First-principles data

| compound | symmetry | case | theory | result | lab value |
|---|---|---|---|---|---|
| cubic InGa$_3$Sb$_4$ | No. 215 | -2.25% biaxial strain in the (111) plane | RPBE | E(ε) − E(0) 9.912 meV atom⁻¹; direction-averaged in-plane stress σ$_{ip}$ (positive for tension) -2.223 GPa | - |
| rocksalt lanthanum phosphide | No. 225 | +1.5% biaxial strain in the (001) plane | PET-OMAD-S (machine-learned potential) | average volume per atom 27.6 Å³/atom | unstrained LaP (Fm-3m): volume 27.34 Å³/atom (diffraction) |
| orthorhombic NbCoAs | No. 62 | - | PBE | cell parameter a 6.315 Å; lattice parameter b 3.761 Å; cell length c 7.167 Å | - |
| monoclinic Ti$_2$SiGe$_3$ | No. 5 | +1% uniaxial strain along [001], other dimensions held | r²SCAN | avg. NN distance r$_{NN}$ 2.616 Å; distance from germanium to the closest atom in its first coordination shell 2.617 Å; distance from germanium to the furthest atom in its first coordination sphere 2.882 Å | - |